KFe2As2 (I4/mmm): theory against experiment

Lattice constant a: calculated: LDA 3.677 Å; PBEsol 3.688 Å; PBE 3.734 Å | expt.: 3.841 Å (ThCr2Si2-type tetragonal (122-type), powder); 3.842 Å (ThCr2Si2 type, X-ray diffraction); 3.825 Å (1.7 K, neutron powder diffraction)
Lattice constant c: calculated: PBEsol 13.88 Å; LDA 13.41 Å; PBE 14.28 Å | expt.: 13.88 Å (single crystal, X-ray diffraction); 13.861 Å (ThCr2Si2 type, X-ray diffraction)
Bulk modulus: calculated: r2SCAN 36.1 GPa | expt.: 40 GPa (tetragonal ThCr2Si2-type, powder, 300 K, high-pressure synchrotron XRD)
Debye temperature: calculated: r2SCAN 264 K | expt.: 224 K (single crystal, calorimetric, relaxation calorimetry)
Band gap: calculated: PBEsol 0.00 eV; r2SCAN 0.12 eV; rev-vdW-DF2 0.00 eV; WC 0.00 eV; LDA 0.00 eV; AM05 0.00 eV; PBE 0.00 eV; r2SCAN+rVV10 0.00 eV; revPBE 0.00 eV | expt.: 0 eV (a metal, no gap)